[MACE-MPA-0 (machine-learned potential)] ZnLa (No. 221): longitudinal acoustic velocity (polycrystalline average) = 3.386 km/s, S-wave velocity of the polycrystalline material = 1.855 km/s, θ_D from the mean sound velocity = 206.2 K
[PET-OMat-S (machine-learned potential)] Ti3CdC (No. 221): longitudinal acoustic velocity (polycrystalline average) = 6.823 km/s, S-wave velocity of the polycrystalline material = 4.098 km/s, θ_D from the mean sound velocity = 543.9 K
[GGA-PBEsol] IrPt (No. 123): longitudinal acoustic velocity (polycrystalline average) = 4.875 km/s, S-wave velocity of the polycrystalline material = 2.530 km/s, θ_D from the mean sound velocity = 345.6 K
[GGA-PBEsol] beta-Mg2Si: longitudinal acoustic velocity (polycrystalline average) = 7.667 km/s, S-wave velocity of the polycrystalline material = 4.814 km/s, θ_D from the mean sound velocity = 571.3 K; vs experiment: Debye temperature = 450 K
[GGA-PBEsol] LiBC (No. 194), +0.5% strain applied along the [1-100] axis: longitudinal acoustic velocity (polycrystalline average) = 12.38 km/s, S-wave velocity of the polycrystalline material = 7.875 km/s, θ_D from the mean sound velocity = 1314 K
[GGA-PBEsol] SrB6 (Pm-3m): longitudinal acoustic velocity (polycrystalline average) = 9.310 km/s, S-wave velocity of the polycrystalline material = 5.676 km/s, θ_D from the mean sound velocity = 855.7 K; vs experiment: Debye temperature = 889 K
[PET-OMAD-S (machine-learned potential)] B4As3N (No. 215): longitudinal acoustic velocity (polycrystalline average) = 8.316 km/s, S-wave velocity of the polycrystalline material = 5.151 km/s, θ_D from the mean sound velocity = 750.2 K
[GGA-PBEsol] α-LiAlO2, (11-20)-plane biaxial strain: +1.6%: longitudinal acoustic velocity (polycrystalline average) = 8.872 km/s, S-wave velocity of the polycrystalline material = 5.387 km/s, θ_D from the mean sound velocity = 875.6 K; vs experiment: unstrained LiAlO2 (phase not stated): Debye temperature = 676 K (calorimetric, low-temperature heat capacity)
[PET-OMAD-S (machine-learned potential)] LuPd2Sn (Fm-3m): longitudinal acoustic velocity (polycrystalline average) = 3.739 km/s, S-wave velocity of the polycrystalline material = 1.640 km/s, θ_D from the mean sound velocity = 209.8 K; vs experiment: Debye temperature = 246 K (cubic L21 Heusler, ceramic, calorimetric, relaxation calorimetry)
[PBE+D3(BJ)] rock-salt SrO (No. 225): longitudinal acoustic velocity (polycrystalline average) = 5.802 km/s, S-wave velocity of the polycrystalline material = 3.428 km/s, θ_D from the mean sound velocity = 438.3 K; vs experiment: longitudinal speed of sound = 5.77 km/s (rock salt, polycrystal), transverse speed of sound = 3.43 km/s (300 K, Hill average of single-crystal elastic constants), Debye temperature = 438.1 K (rock salt, 298 K, from elastic constants, Hill average of single-crystal elastic constants, ultrasonic pulse)
[GGA-PBEsol] zinc-blende Sn0.5Ge0.5, (001)-plane biaxial strain: +1.5%: longitudinal acoustic velocity (polycrystalline average) = 4.035 km/s, S-wave velocity of the polycrystalline material = 2.341 km/s, θ_D from the mean sound velocity = 251.9 K
[GGA-PBEsol] LiAlSi (F-43m): longitudinal acoustic velocity (polycrystalline average) = 8.310 km/s, S-wave velocity of the polycrystalline material = 5.217 km/s, θ_D from the mean sound velocity = 663.6 K
[GGA-PBEsol] B3N2P (No. 119), (100)-plane biaxial strain: -2%: longitudinal acoustic velocity (polycrystalline average) = 13.90 km/s, S-wave velocity of the polycrystalline material = 8.803 km/s, θ_D from the mean sound velocity = 1483 K
[PET-OMat-S (machine-learned potential)] GaB3P4 (No. 215): longitudinal acoustic velocity (polycrystalline average) = 8.723 km/s, S-wave velocity of the polycrystalline material = 5.362 km/s, θ_D from the mean sound velocity = 733.6 K
[PET-OMAD-S (machine-learned potential)] Zr4CN3 (No. 221): longitudinal acoustic velocity (polycrystalline average) = 7.616 km/s, S-wave velocity of the polycrystalline material = 4.418 km/s, θ_D from the mean sound velocity = 637.4 K
[GGA-PBEsol] GaAlN2 (R3m), +0.8% biaxial strain in the (0001) plane: longitudinal acoustic velocity (polycrystalline average) = 8.440 km/s, S-wave velocity of the polycrystalline material = 4.868 km/s, θ_D from the mean sound velocity = 721.7 K